1. Cs2BiF5 in P-1: r²SCAN volume per atom 21.9 Å³/atom
2. cubic USi3 in Pm-3m: r²SCAN volume per atom 16.1 Å³/atom; vs expt.: volume = 16.36 Å³/atom (diffraction)
3. hexagonal PbTaS2 in P-6m2: PBE volume per atom 22.3 Å³/atom
4. tetragonal Ni2RhPt2 in I4mm: r²SCAN volume per atom 13.3 Å³/atom
5. tetragonal LiInGeO4 in P4122: r2SCAN+rVV10 volume per atom 10.7 Å³/atom
6. trigonal V3W2Si3 in P3: r²SCAN volume per atom 13.6 Å³/atom
7. rhombohedral Sr3CaTiO6 in R-3c: r²SCAN volume per atom 14.3 Å³/atom
8. orthorhombic AcRh6GaGe3 in Amm2: r²SCAN volume per atom 16.1 Å³/atom
9. monoclinic LaLuSe2S in P21/m: r²SCAN volume per atom 26.1 Å³/atom
10. tetragonal Sc2Ir5BeB2 in P4/mbm: r²SCAN volume per atom 12.7 Å³/atom
11. orthorhombic ZrAsTe in Immm: r2SCAN+rVV10 volume per atom 22.8 Å³/atom
12. tetragonal Dy5Pd2Sb in I4/mcm: r²SCAN volume per atom 25.3 Å³/atom
13. RhCu6Au in Fm-3m: r²SCAN volume per atom 12.6 Å³/atom
14. cubic LaRu3C in Pm-3m: r²SCAN volume per atom 14.9 Å³/atom
15. Ag10CdSb in C2/m: r²SCAN volume per atom 18.4 Å³/atom
16. monoclinic Ba4RhPdAg2 in Pm: r²SCAN volume per atom 32.6 Å³/atom
17. hexagonal LaRh3B2 in P6/mmm: r2SCAN+rVV10 volume per atom 13.5 Å³/atom; vs expt.: volume = 13.63 Å³/atom (diffraction)
18. tetragonal Sc4MgNi2Pd2 in I4/mmm: BEEF-vdW volume per atom 17.8 Å³/atom
19. rhombohedral HgHf2CS2 in R-3m: r2SCAN+rVV10 volume per atom 19.5 Å³/atom
20. cubic CaRuZnH6 in F-43m: PBEsol volume per atom 8.5 Å³/atom
21. tetragonal BaIrGa in P4/nmm: r²SCAN volume per atom 27.1 Å³/atom
22. La2Pt2InSnGe2 in Amm2: r²SCAN volume per atom 23.0 Å³/atom
23. trigonal NiCuSb2 in P-3m1: r²SCAN volume per atom 18.3 Å³/atom; vs expt.: volume = 18.26 Å³/atom (diffraction)
24. trigonal LiPbIO6 in P312: r2SCAN+rVV10 volume per atom 11.2 Å³/atom